Within MACE-MPA-0 (machine-learned potential), Ta2Ag (space group No. 129) (remark: without LO-TO splitting) is found to have a maximum zone-center phonon frequency (no LO-TO splitting) of 134 cm^-1.
Within GGA-PBEsol, ilmenite-type magnesium metagermanate (+3% biaxial strain in the (10-10) plane) (remark: without LO-TO splitting) is found to have a maximum zone-center phonon frequency (no LO-TO splitting) of 661 cm^-1. Experiment gives unstrained MgGeO3 (R-3) a highest zone-centre phonon of 719 cm⁻¹ (powder, 293 K, Raman spectroscopy).
Within r²SCAN, Sr2PdZn (space group No. 160) (remark: without LO-TO splitting) is found to have a maximum zone-center phonon frequency (no LO-TO splitting) of 184 cm^-1.
AsF4 (space group P1) was studied in rVV10 (remark: without LO-TO splitting), where its maximum zone-center phonon frequency (no LO-TO splitting) equals 678 cm^-1.
Within PET-OMAD-S+D3(BJ) (machine-learned potential), H2InCl5 (space group P1) (remark: without LO-TO splitting) is found to have a maximum zone-center phonon frequency (no LO-TO splitting) of 2472 cm^-1.
Within GGA-PBEsol, Au3InSb2 (space group No. 139) (+5.4% shear strain between [100] and [001]) (remark: without LO-TO splitting) is found to have a maximum zone-center phonon frequency (no LO-TO splitting) of 145 cm^-1.
Within GGA-PBEsol, CaAuZn2 (space group No. 160) (remark: without LO-TO splitting) is found to have a maximum zone-center phonon frequency (no LO-TO splitting) of 203 cm^-1.
Within PET-OMAD-S+D3(BJ) (machine-learned potential), HgZn4Se4Te (space group No. 44) (remark: without LO-TO splitting) is found to have a maximum zone-center phonon frequency (no LO-TO splitting) of 230 cm^-1.
Within PET-MAD-S 1.6 (machine-learned potential), ZnSc2Zr (space group No. 123) (remark: without LO-TO splitting) is found to have a maximum zone-center phonon frequency (no LO-TO splitting) of 193 cm^-1.
Within PET-OMat-S (machine-learned potential), KLiCu2Br4 (space group No. 23) (remark: without LO-TO splitting) is found to have a maximum zone-center phonon frequency (no LO-TO splitting) of 296 cm^-1.
α-ThSi2-type lanthanum disilicide was studied in HSE (remark: without LO-TO splitting), where its maximum zone-center phonon frequency (no LO-TO splitting) equals 453 cm^-1.
Within GGA-PBEsol, GaAlS3 (space group No. 161) (remark: without LO-TO splitting) is found to have a maximum zone-center phonon frequency (no LO-TO splitting) of 393 cm^-1.
molybdenum monoboride (space group No. 141) (-0.8% biaxial strain in the (100) plane) was studied in HSE (remark: without LO-TO splitting), where its maximum zone-center phonon frequency (no LO-TO splitting) equals 704 cm^-1.
Within GGA-PBEsol, Sc2NbB6 (space group No. 191) (remark: without LO-TO splitting) is found to have a maximum zone-center phonon frequency (no LO-TO splitting) of 837 cm^-1.
kawazulite (Bi2Te2Se) (+1.5% uniaxial strain along [1-100]) was studied in rVV10 (remark: without LO-TO splitting), where its maximum zone-center phonon frequency (no LO-TO splitting) equals 140 cm^-1. Experimentally, Bi2Te2Se (R-3m) has a highest zone-centre phonon of 155 cm⁻¹ (at 10 K, by Raman scattering, on a single crystal).
Within GGA-PBEsol, TiPtSi (space group No. 216) (remark: without LO-TO splitting) is found to have a maximum zone-center phonon frequency (no LO-TO splitting) of 295 cm^-1.
zinc-blende ZnS (space group F-43m) (-3% biaxial strain in the (111) plane) was studied in GGA-PBEsol (remark: without LO-TO splitting), where its maximum zone-center phonon frequency (no LO-TO splitting) equals 297 cm^-1. Experiment gives unstrained ZnS (F-43m) a highest zone-centre phonon of 277 cm⁻¹ (Raman scattering at room temperature).
Within HSE, ScNi4Cu (space group No. 216) (remark: without LO-TO splitting) is found to have a maximum zone-center phonon frequency (no LO-TO splitting) of 388 cm^-1.
Within GGA-PBEsol, LiO (space group P-62m) (remark: without LO-TO splitting) is found to have a maximum zone-center phonon frequency (no LO-TO splitting) of 899 cm^-1. Experimentally, LiO (P63/mmc) has a highest zone-centre phonon of 790 cm⁻¹ (powder, Raman).
Within PET-OMat-S (machine-learned potential), Ga3AlN2As2 (space group No. 160) (remark: without LO-TO splitting) is found to have a maximum zone-center phonon frequency (no LO-TO splitting) of 645 cm^-1.
Within HSE, WRu4Al3 (space group I4/mmm) (-2.25% uniaxial strain along [100], other dimensions held) (remark: without LO-TO splitting) is found to have a maximum zone-center phonon frequency (no LO-TO splitting) of 392 cm^-1.
Zn6S2Se3Te (space group No. 156) was studied in PET-OMat-S (machine-learned potential) (remark: without LO-TO splitting), where its maximum zone-center phonon frequency (no LO-TO splitting) equals 311 cm^-1.
Within PET-OMAD-S (machine-learned potential), RbYS2 (space group No. 166) (remark: without LO-TO splitting) is found to have a maximum zone-center phonon frequency (no LO-TO splitting) of 265 cm^-1.
ZrTiRh (space group No. 129) was studied in GGA-PBEsol (remark: without LO-TO splitting), where its maximum zone-center phonon frequency (no LO-TO splitting) equals 297 cm^-1.